Computed values

[r2SCAN] Ni3O4 [Fd-3m, no. 227] (remark: not the ground state; doubtful): volume = 9.3 Å³ per atom
[MACE-MPA-0 (machine-learned potential)] palmierite-type Sr3P2O8: volume = 13.3 Å³ per atom [lab value: volume 12.76 Å³/atom (300 K, diffraction)]
[PBE] Fe8MoW3 [P3m1, no. 156] (remark: doubtful): volume = 12.2 Å³ per atom
[PET-OMAD-S+D3(BJ) (machine-learned potential)] Al2Ga2YN5 [Cm, no. 8]: volume = 9.8 Å³ per atom
[r2SCAN] Si5Ge3 [P-43m, no. 215], under 1 GPa pressure: volume = 20.8 Å³ per atom
[GFN1-xTB (tight binding)] ZrTi2V2N5 [Immm]: volume = 8.9 Å³ per atom
[LAK] quartz (silica) [P3221, no. 154]: volume = 12.5 Å³ per atom [lab value: volume 12.56 Å³/atom (diffraction)]
[PBE+D3(BJ)] trigonal selenium, under 4 GPa pressure: volume = 21.9 Å³ per atom [lab value: Se (P3121) at ambient pressure: volume 27.26 Å³/atom (diffraction)]